Computed values

When ZnTe (P63mc) is measured, the band gap is 2.3 eV (nanostructure, micro-photoluminescence of single nanowires at room temperature). According to G0W0 with spin-orbit coupling, hexagonal zinc telluride in P63mc, hexagonal has a calculated band gap of 2.34 eV.
According to HSE06, In2Ca3Cl8 in R-3m, rhombohedral has a calculated band gap of 4.77 eV.
At the HSE06 level, WV7Cu16Cs8Se32 in P1, triclinic shows a calculated band gap of 1.18 eV.
At the r²SCANh level, V2TiO4 in Fd-3m, cubic shows a calculated band gap of 1.80 eV.
At the HSE06 level, HgZn3Te4 in P-43m shows a calculated band gap of 1.59 eV.
At the HSEsol level, Nb12MnBi3O36 in P1, triclinic shows a calculated band gap of 2.74 eV.
At the r²SCAN+U level, Cu23Lu24BO72 in P-1, triclinic shows a calculated band gap of 0.50 eV.
At the r²SCAN+rVV10 level, MoSb2O6 in Fmm2, orthorhombic shows a calculated band gap of 2.27 eV.
At the r²SCAN+rVV10 level, Y4RhAg in F-43m shows a calculated band gap of 0.00 eV.
According to r²SCAN, InTaRu2 in P4/mmm, tetragonal has a calculated band gap of 0.00 eV.
At the HSE06 level, Rb24La7TiSb16O48 in C2/m shows a calculated band gap of 2.25 eV.
At the HSE06 level, BaMg2O3 in Immm shows a calculated band gap of 4.71 eV.
According to r²SCAN, CeCa2O4 in Pbam, orthorhombic has a calculated band gap of 2.45 eV.
According to r²SCAN0, VZr7Ba8O24 in I4/mmm, tetragonal has a calculated band gap of 4.00 eV.
According to HSE06, In2Mn2O7 in Fd-3m, cubic has a calculated band gap of 2.66 eV.
At the HSE06 level, MoBiO4 in P21/c, monoclinic shows a calculated band gap of 1.39 eV.